First-principles data

orthorhombic In2O3 (space group Pbca, orthorhombic), neutral In-site vacancy (site 1 of 2), 40-atom cell, O-rich
functional: r²SCAN
defect formation energy: 4.91 eV

monoclinic Al3Mg6BS12 (space group Pm, monoclinic)
functional: PET-MAD-S 1.6 (machine-learned potential)
volume: 20.0 A^3/atom

trigonal PtK2C2 (space group P-3m1, trigonal), (11-20)-oriented surface, 7.6 Å film
functional: r²SCAN
E_surf: 0.44 J/m^2

SnSi4 (space group Cm), Al substituting for Sn (site 2 of 2), 1 in 6
functional: PBE
theoretical energy gap between occupied and unoccupied states: 0.000 eV

monoclinic Ni2FeBr6 (space group C2/m, monoclinic)
functional: PET-OMat-S (machine-learned potential)
remark: doubtful: it includes the strain energy of another functional's geometry
E_form: -0.53 eV/atom

trigonal GeSi5 (space group P3m1, trigonal), (11-20)-oriented surface, 5.9 Å film, hydrogen-capped
functional: PW91
remark: doubtful: it includes the strain energy of another functional's geometry
surface energy referenced to the bulk and molecular H2: 0.041 J/m^2

monoclinic Sn5Ge3Si2 (space group Cm, monoclinic)
functional: PET-MAD-S 1.6 (machine-learned potential)
arithmetic mean of the Voigt and Reuss shear moduli: 28.26 GPa
Young's modulus E in the Hill approximation: 71.89 GPa
Voigt-Reuss-Hill Poisson ratio ν_VRH: 0.272
empirically estimated Vickers hardness: 4.267 GPa

trigonal YLaS3 (space group P3m1, trigonal), (11-20)-oriented surface, 6.7 Å film
functional: PBEsol
electron affinity (EA): 2.38 eV

monoclinic Ni5Pt3Si8 (space group Pm, monoclinic), Au substitutional on Ni (site 5 of 5), 1 in 10
functional: LDA
remark: doubtful: it includes the strain energy of another functional's geometry
energy of substitution: 1.69 eV

InAs, slab model of the (10-10) surface, about 8 Å thick, with P for the outermost As
functional: HSE06@PBE
electron affinity (EA): 4.16 eV

hcp Li (space group P63/mmc, hexagonal), (0001)-oriented surface, 20.0 Å film
functional: LDA
remark: doubtful: it includes the strain energy of another functional's geometry
E_surf: 0.52 J/m^2

tetragonal Ta2Si (space group I4/mcm, tetragonal), Hf substitutional on Ta, 25% Hf
functional: LDA
electronic density of states near the Fermi level (within about 0.4 eV): 0.570 states/eV per atom

monoclinic SnGeSe2 (space group P21/m, monoclinic)
functional: LDA
hole conductivity effective mass (directional harmonic mean): 0.210 m_0

tetragonal Co2ScSi2 (space group I4/mmm, tetragonal), (100)-oriented surface, 7.5 Å film
functional: LDA
electronic density of states near the Fermi level (within about 0.2 eV): 0.683 states/eV per atom

Nb
functional: PBE
a-axis length: 3.303 Å
ρ: 8.565 g/cm3
mean nearest-neighbour (NN) spacing: 2.860 Å
shortest nearest-neighbor distance: 2.860 Å
measured: a = 3.3 Å (body-centred cubic, 300 K, X-ray diffraction), density = 8.57 g/cm³ (at STP)

hexagonal PdMnGe (space group P-62m, hexagonal), Co substitutional on Mn, 1 in 9
functional: PBEsol
electronic density of states near the Fermi level (within about 0.4 eV): 0.497 states/eV per atom
spin polarization near EF: -46.47 %
total magnetization of the cell: 27.26 μ_B
maximum local spin moment: 3.438 μ_B